According to PET-OMAD-S (machine-learned potential), mullite-type Bi2Al4O9 (+1% [010] uniaxial strain) has a cell volume per atom of 12.0 Å^3/atom. Measurements on unstrained Bi2Al4O9 (Pbam) find a volume of 11.90 Å³/atom (diffraction).

According to GGA-PBE, La2NiVO6 (P4/mmm) has an average DOS within approximately ±0.2 eV of the Fermi level of 0.349 states/eV per atom, a spin polarization around the Fermi energy of 52.68 % and a maximum spin magnetic moment on a single atom of 1.134 μ_B.

According to HSE06@PBE, WMoO6 (Pm) has a computed energy band gap of 2.96 eV.

At the GGA-PBE level, rock-salt TiN (Fm-3m) (remark: doubtful) shows a Fermi-surface average of v_F of 7.035 10⁵ m/s.

According to MACE-MPA-0 (machine-learned potential), NaBiO2 (C2/c) has a cell volume per atom of 16.0 Å^3/atom. When NaBiO2 (C2/c) is measured, the volume is 15.60 Å³/atom (diffraction).

At the MACE-MPA-0 (machine-learned potential) level, Pt4Ni4Ge3Ti5 (Pm) shows a bulk elastic modulus of 141 GPa.

According to MS2, Ta3Nb4N7 (C2/m) (remark: doubtful: it includes the strain energy of another functional's geometry) has an enthalpy of formation of -1.02 eV/atom.

At the HSE06@PBE level, W3MoO12 (I4mm) (+1% biaxial strain in the (001) plane, other dimensions held) shows a computed min. direct gap of 1.975 eV.

According to HSEsol, Mo4InSe8 (F-43m) has a total magnetic moment per atom of 0.08 Bohr magnetons per atom.

According to r2SCAN meta-GGA, MgAg2 (Fd-3m) has an average DOS within approximately ±0.2 eV of the Fermi level of 0.386 states/eV per atom, a Hill shear modulus of 26.74 GPa, an aggregate Young's modulus Y (VRH) of 72.07 GPa, an elastic stiffness c11 of 103.0 GPa, an elastic stiffness c12 of 66.87 GPa and an elastic stiffness c44 of 34.75 GPa.

According to PET-OMat-S (machine-learned potential), Pt4Ni2Ge3 (Amm2) (+0.5% uniaxial strain along [001]) (remark: doubtful: it relaxed to a cell whose proportions differ from the given one's by over 8%) has a ΔE vs. the undeformed cell of 0.049 meV/atom and a σ_uniaxial (tensile > 0) of 0.256 GPa.

According to GGA-PBE, RuCoNi2 (R-3m) has an average DOS within approximately ±0.2 eV of the Fermi level of 1.342 states/eV per atom, a Fermi-surface average of v_F of 2.905 10⁵ m/s, a spin polarization around the Fermi energy of -32.54 % and a maximum spin magnetic moment on a single atom of 1.735 μ_B.

According to GGA-PBEsol, Ti2NbMoAl12 (P4/mmm) has an enthalpy of formation of -0.39 eV/atom.

At the PET-MAD-S 1.6+D3(BJ) (machine-learned potential) level, ordered Mg0.375Cd0.625Te (Pm) shows a Hill shear modulus of 11.90 GPa, an aggregate Young's modulus Y (VRH) of 32.39 GPa and an energy measured from that of the Amm2 ordering with an unlike-pair fraction of 54% of 0.525 meV/atom.

At the GGA-PBEsol level, AuIn2 (Fm-3m) shows a cell volume per atom of 23.2 Å^3/atom. Experimentally, AuIn2 (Fm-3m) has a volume of 22.91 Å³/atom (diffraction).

According to HSE06@PBE, ZnTe has a computed energy band gap of 2.20 eV. Experimentally, it has a band gap of 2.26 eV (bulk).

At the PET-OMAD-S (machine-learned potential) level, ordered Ta1.5Nb1.5C2 (P3m1) (remark: without LO-TO splitting) shows a highest optical phonon frequency at Γ of 672 cm^-1.

At the GGA-PBEsol level, ScGaN2 (P-4m2) (on the lattice of InGaN2) shows an average distance from each atom to its closest neighbor of 2.031 angstrom and an average Sc-site bond length (4 nearest neighbors) of 2.092 angstrom.

At the GGA-PBEsol level, GaAs (P6_3/mmc) shows a lowest zone-center optical phonon frequency (negative if imaginary) of 91.89 cm^-1.

At the GGA-PBE level, GaSb shows a Hill shear modulus of 28.32 GPa, an aggregate Young's modulus Y (VRH) of 70.18 GPa, an elastic stiffness c11 of 71.83 GPa, an elastic stiffness c12 of 31.37 GPa, an elastic stiffness c44 of 35.47 GPa and an isotropic Poisson ratio (VRH) of 0.239. Measurements on it find a shear modulus of 34 GPa (polycrystal, 298 K), a Young's modulus of 76 GPa (cubic, 298 K), a C11 of 88.4 GPa (at 298 K, from ultrasonic wave velocities), a C12 of 41.2 GPa (302 K, ultrasonic pulse-echo), a C44 of 43.3 GPa (cubic, 298 K) and a Poisson's ratio of 0.3 (sphalerite).

According to PBE+SOC, cubic BaSnO3 (Pm-3m) (-1.5% uniaxial strain along [001], other dimensions held) has an electron effective mass m* of 0.14 m_0. When BaSnO3 (cubic perovskite, Pm-3m) is measured, the electron mass is 0.19 m_e (doped, film, 300 K, FTIR free carrier absorption with Hall carrier concentration).

At the GGA-PBE level, CdPdAl2 (Fm-3m) shows a cell volume per atom of 16.8 Å^3/atom.

At the PET-MAD-S 1.6 (machine-learned potential) level, ZnSiPSb (R3m) shows an enthalpy of formation of 0.08 eV/atom.

At the MACE-MPA-0 (machine-learned potential) level, Ta4NbMoC2N4 (P3m1) shows an elastic stiffness c44 of 63.88 GPa.